{"compound": "bismuth cobalt fluoride BiCoF5", "space_group": "C2/c", "method": "HSE06 hybrid DFT", "calculated band-gap energy [eV]": 4.7}
{"compound": "calcium palladium arsenide CaPd2As2", "space_group": "P4/mmm", "method": "HSE06 hybrid DFT", "calculated band-gap energy [eV]": 0.0, "lab value": "CaPd2As2 (I4/mmm): band gap = 0 eV (a metal, no gap)"}
{"compound": "cadmium vanadium oxide Cd3V2O8", "space_group": "Cmce", "method": "r2SCAN meta-GGA", "calculated band-gap energy [eV]": 3.1}
{"compound": "lithium silver aluminum selenide LiAgAl2Se4", "space_group": "I-4", "method": "HSE06 hybrid DFT", "calculated band-gap energy [eV]": 3.1}
{"compound": "GeSe2", "space_group": "Ibam", "method": "r²SCAN+rVV10", "calculated band-gap energy [eV]": 1.1, "lab value": "GeSe2 (amorphous, glass): optical gap = 2.24 eV (approximate)"}
{"compound": "BiBrSbSe", "space_group": "R-3m", "method": "HSE06 hybrid DFT", "calculated band-gap energy [eV]": 0.5}
{"compound": "aluminum bismuth antimonide Al2BiSb", "space_group": "I-42d", "method": "HSE06 hybrid DFT", "calculated band-gap energy [eV]": 1.3}
{"compound": "silver bismuth telluride Ag3BiTe3", "space_group": "R-3", "method": "r²SCAN+rVV10", "calculated band-gap energy [eV]": 1.0}
{"compound": "lithium strontium tin sulfide Li2SrSnS4", "space_group": "I-42m", "method": "HSE06 hybrid DFT", "calculated band-gap energy [eV]": 3.6, "lab value": "band gap = 3.1 eV (tetragonal)"}
{"compound": "Sr3LaAl3TaO12", "space_group": "Cmmm", "method": "HSE06 hybrid DFT", "calculated band-gap energy [eV]": 0.0}
{"compound": "LaOPZn", "space_group": "P4/nmm", "method": "GW (G0W0 from r²SCAN)", "calculated band-gap energy [eV]": 1.7, "lab value": "band gap = 1.5 eV (approximate)"}
{"compound": "ordered Sn0.5Ge0.5O2", "space_group": "Cmmm", "method": "HSE06 hybrid DFT", "calculated band-gap energy [eV]": 3.0}
{"compound": "Co2PtTe4", "space_group": "Fd-3m", "method": "HSE06 hybrid DFT", "calculated band-gap energy [eV]": 0.0}
{"compound": "VRe2O9", "space_group": "Cmc21", "method": "HSE06 hybrid DFT", "calculated band-gap energy [eV]": 3.3}
{"compound": "lead aluminum plutonium oxide PbAlPuO6", "space_group": "P-31c", "method": "HSE06 hybrid DFT", "calculated band-gap energy [eV]": 2.2}
{"compound": "potassium magnesium plutonium chloride K3Mg2PuCl9", "space_group": "P-3m1", "method": "r²SCAN+U", "calculated band-gap energy [eV]": 0.6}
{"compound": "Mn3Cr4CmO12", "space_group": "Im-3", "method": "HSE06 hybrid DFT", "calculated band-gap energy [eV]": 3.1}
{"compound": "rutile O2Pt", "space_group": "P4_2/mnm", "method": "HSE06 hybrid DFT", "calculated band-gap energy [eV]": 0.7, "lab value": "O2Pt (P-3m1): band gap = 1.3 eV (film, optical)"}
{"compound": "C8H10O3", "space_group": "P2_1", "method": "HSE06 hybrid DFT", "calculated band-gap energy [eV]": 3.4}
{"compound": "lanthanum ruthenium bromide La6RuBr10", "space_group": "P-1", "method": "r²SCAN+rVV10", "calculated band-gap energy [eV]": 0.3}
{"compound": "SrMnO(BO3)", "space_group": "Pnma", "method": "HSE06 hybrid DFT", "calculated band-gap energy [eV]": 3.5}
{"compound": "AsSY", "space_group": "P4/nmm", "method": "HSE06 hybrid DFT", "calculated band-gap energy [eV]": 0.0}
{"compound": "C10H9N", "space_group": "P2_1/c", "method": "HSE06 hybrid DFT", "calculated band-gap energy [eV]": 3.7}
{"compound": "lithium actinium bismuth oxide LiAc2BiO6", "space_group": "P2_1/c", "method": "HSE06 hybrid DFT", "calculated band-gap energy [eV]": 3.6}